Calculated properties

Crystal; Symmetry; Case; Theory; Remark; Result; experiment
perovskite KTaO3; -; applied [110]–[001] shear of +1.2%; HSE06+BSE; -; n at 589 nm including e–h interaction 2.372; unstrained KTaO3 (cubic perovskite, Pm-3m): refractive index = 2.24 (at 633 nm, 298 K)
Al2TeSe; R3m; -; PBEsol+D3; -; V/N 27.4 Å³ per atom; -
ZrTe2S6; C2/m, #12; biaxial ε∥ = -2%, (001) plane; r2SCAN+D3(BJ); -; calculated electronic band gap 1.04 eV; -
ScAlN2; P-4m2, #115; at 4 GPa; r2SCANh; -; calculated lowest direct bandgap 4.120 eV; -
In5Ga2Sb3As4; R3m; -; DFT (PBEsol); -; V/N 29.3 Å³ per atom; -
ilmenite-type NaMnCl3; -; -; revM11; -; calculated electronic band gap 10.36 eV; -
LiInSe2; R-3m, #166; -; HSE06 hybrid DFT; -; calculated electronic band gap 1.67 eV; LiInSe2 (Pna21): band gap = 2.8 eV (295 K, optical absorption)
delafossite AgInO2; -; -; r2SCAN meta-GGA; without LO-TO splitting; highest optical phonon frequency at Γ 610 cm⁻¹; highest zone-centre phonon = 614 cm⁻¹ (3-layer polytype, powder, Raman)
TaVN2; P321, #150; -; HSE06 hybrid DFT; -; DOS within ~0.4 eV of EF 0.173 states/eV per atom; -
NbAl; P213, #198; lattice fixed to that of NbSn; rSCAN; -; DOS within ~0.2 eV of EF 0.953 states/eV per atom; -
GaAl3N4; P-43m, #215; biaxial ε∥ = +0.75%, (111) plane; HSE06+BSE; -; n at 589 nm including e–h interaction 2.281; -
Mg2NiZn; Fm-3m, #225; -; DFT-LDA; -; "DOS within ~0.2 eV of EF 0.365 states/eV per atom; ⟨vF⟩ 8.832 10⁵ m/s"; -